First-principles data

Crystal & Space group & System & Theory & Remark & Result & observed \\
\hline
bcc Fe & Im-3m & (111) surface, 5.6 Å film & PBEsol & - & E$_{surf}$ 3.2 J/m² & Fe (δ, Im-3m): mean surface energy 2.22 J/m² (high temperature, near melting point) \\
Sb2Ge3O9 & P63/m & sheet, 2 layers & r2SCAN+rVV10 & - & ionization potential (IP) 5.9 eV & - \\
B$_6$N$_5$P & R3 & $\mathrm{O_{N}}$ center (site 2 of 3), 1 in 20 & HSE06@PBE & - & calculated largest spacing between adjacent energy levels near the Fermi level 2.966 eV; calculated highest occupied to lowest unoccupied eigenvalue gap 1.942 eV; total magnetization of the cell 1 μB; largest atomic spin magnetic moment 0.164 μB & - \\
Hg3Zn2Se2Te3 & R3m & (11-20) surface, 4.5 Å film & PBE & - & CBM depth below vacuum 3.8 eV & - \\
Hf$_2$Pd & Fm$\bar{3}$m & - & AM05 & - & mean density of states in a window of roughly ±0.4 eV centred on E$_F$ 1.328 states/eV per atom & - \\
ordered GaAs$_{0.5}$P$_{0.5}$ & P$\bar{4}$m2 & neutral $\mathrm{P_{As}}$ center, 32-atom cell & HSE06@PBE & - & calculated largest spacing between adjacent energy levels near the Fermi level 1.609 eV; calculated highest occupied to lowest unoccupied eigenvalue gap 1.609 eV & undoped GaAs0.5P0.5 (alloy, F-43m): band gap 2.0 eV (300 K) \\
GaInN$_{12}$Sc$_4$Y$_6$ & C2/m & - & PBEsol & doubtful: the cell and its end members may not have kept one structure & energy of mixing ΔE$_{mix}$ (reference states: Y$_3$Sc$_2$InN$_6$ and Y$_3$Sc$_2$GaN$_6$, both in space group P2/m) 0.578 meV atom⁻¹ & - \\
CdCuSb & F-43m & neutral Cu-on-Cd antisite, 24-atom cell, from the pure elements & PBE & - & formation energy E$_f$ 0.4 eV & - \\
β-GaN & - & $\mathrm{Sn_{Ga}}$ center, 1 in 16 & PBEsol & - & ΔE$_{sub}$ 2.8 eV & - \\
WZ AlAs & - & - & PBE & - & mean atomic volume 24 Å³ per atom & AlAs (F-43m): volume 22.67 Å³/atom (diffraction) \\
CdMg$_2$O$_5$Zn$_2$ & Cm & neutral $\mathrm{Cd_{Zn}}$ center (site 2 of 2), 30-atom cell & HSE06@PBE & - & calculated largest spacing between adjacent energy levels near the Fermi level 1.777 eV; calculated highest occupied to lowest unoccupied eigenvalue gap 1.777 eV & - \\
YBiAlGaO6 & R3 & - & SCAN & doubtful: it includes the strain energy of another functional's geometry & energy of mixing ΔE$_{mix}$ (reference states: Bi$_2$AlGaO$_6$ and Y$_2$AlGaO$_6$, both in space group R3) 14.54 meV atom⁻¹ & - \\
CGe$_2$Sn$_3$(11$\bar{2}$0) & P3m1 & 6.1 Å film & PBE & doubtful & mean density of states in a window of roughly ±0.2 eV centred on E$_F$ 0.248 states/eV per atom & - \\
Al$_2$O$_3$(11$\bar{2}$0) & R$\bar{3}$ & 9.6 Å film & HSE06@PBE & - & CBM depth below vacuum 3.2 eV & Al2O3 (phase not stated): electron affinity 1 eV \\
zinc-blende SiGe & F-43m & (110) surface, 9.8 Å film, hydrogen-capped & r²SCAN & - & E$_{surf}$ with the bulk solid and H$_2$ molecules as reference states 0.247 J/m² & - \\
Al$_3$Ga$_2$InN$_6$ & Cm & - & PBEsol & - & average distance from Ga to its 4 nearest neighbors 1.963 Å; average distance from Al to its 4 nearest neighbors 1.906 Å & - \\
HfSn4S10 & C2/m & sheet, 1 layer & HSE06 & doubtful: the k-mesh, or the interpolation on it, may be too coarse & calculated smallest direct gap 2.282 eV & - \\
B2 YRh & Pm-3m & (110) surface, 4.8 Å film & PBEsol & - & mean density of states in a window of roughly ±0.2 eV centred on E$_F$ 0.568 states/eV per atom & - \\
KNaTe(0 0 1) & Pnma & 4.7 Å film & PBE0@PBE & - & calculated smallest direct gap 3.196 eV & - \\
Li2ZrMoO6 & R3 & - & PBEsol & - & heat of formation -2.5 eV atom⁻¹ & - \\
hexagonal O$_3$Y$_2$ & P$\bar{3}$m1 & neutral $\mathrm{H_{i}}$ center, 30-atom cell & PBE & - & total magnetization of the cell 1.003 μB; largest atomic spin magnetic moment 0.189 μB & - \\
GeSSnTe(0 1 0) & Cm & 4.2 Å film & HSE06@PBE & - & ionization potential (IP) 5.3 eV & - \\
STeW & - & two-dimensional crystal & PBEsol & doubtful & CBM depth below vacuum 4.5 eV & - \\
ordered Ga$_{0.6}$Al$_{0.4}$Sb(1 0 0) & Imm2 & 6.5 Å film & HSE06 & - & ionization potential (IP) 5.1 eV & - \\